DFT results

GdPt2 (space group Fd-3m); RPBE; lattice parameter along the a axis: 7.782 Å [experiment: a = 7.635 Å (MgCu2 type, X-ray diffraction)]
A15 Ti3Ir; PBEsol; lattice parameter along the a axis: 4.955 Å [experiment: a = 5.01 Å (A15)]
geikielite (MgTiO3) (space group R-3); PBE; lattice parameter along the a axis: 5.096 Å; unit-cell parameter c: 14.036 Å [experiment: a = 5.054, c = 13.898 Å (ilmenite, ceramic, hexagonal setting, X-ray diffraction)]
Bi2O2Se (space group I4/mmm); r²SCAN+D3; lattice parameter along the a axis: 3.876 Å; unit-cell parameter c: 12.190 Å [experiment: a = 3.89 Å (body-centred tetragonal layered, X-ray diffraction)]
Ti3GeC2 (space group P63/mmc); vdW-DF2; lattice parameter along the a axis: 3.163 Å; unit-cell parameter c: 18.157 Å [experiment: a = 3.07, c = 17.76 Å]
Ni2TiIn (space group Fm-3m); PBEsol; lattice parameter along the a axis: 6.037 Å [experiment: a = 6.098 Å (X-ray diffraction)]
wurtzite ZnS (space group P63mc); optB88-vdW; lattice parameter along the a axis: 3.835 Å; unit-cell parameter c: 6.300 Å [experiment: a = 3.814, c = 6.258 Å (hexagonal)]
δ-Y2S3; BEEF-vdW; lattice parameter along the a axis: 10.235 Å; length of lattice vector b: 4.047 Å; unit-cell parameter c: 17.754 Å; beta: 98.57 °
Li2MoO4 (space group R-3); r²SCAN+D3; lattice parameter along the a axis: 14.219 Å; unit-cell parameter c: 9.490 Å [experiment: a = 14.33, c = 9.584 Å]
tetragonal CsPb2Br5 (space group I4/mcm); PBE; lattice parameter along the a axis: 8.607 Å; unit-cell parameter c: 16.068 Å [experiment: a = 8.493, c = 15.179 Å (layered tetragonal, single crystal, 300 K, single-crystal XRD)]
CoP3 (space group Im-3); r²SCAN+D4; lattice parameter along the a axis: 7.664 Å [experiment: a = 7.707 Å]
hexagonal Pr2O3; r2SCAN; lattice parameter along the a axis: 3.895 Å; unit-cell parameter c: 6.087 Å [experiment: a = 3.858, c = 6.012 Å (hexagonal)]
NaVSi2O6 (space group C2/c); vdW-DF-cx; lattice parameter along the a axis: 9.724 Å; length of lattice vector b: 8.723 Å; unit-cell parameter c: 5.252 Å; beta: 106.47 ° [experiment: a = 9.634, b = 8.741, c = 5.296 Å (on the paper's own axes)]
CeCoIn5 (space group P4/mmm); HSE06; lattice parameter along the a axis: 4.712 Å; unit-cell parameter c: 7.540 Å [experiment: a = 4.613, c = 7.551 Å (tetragonal)]
Ge; r²SCANh; lattice parameter along the a axis: 5.658 Å [experiment: a = 5.66 Å (298 K)]
spinel Yb2CdS4; PBE+D3; lattice parameter along the a axis: 11.057 Å [experiment: a = 11.072 Å (diffraction)]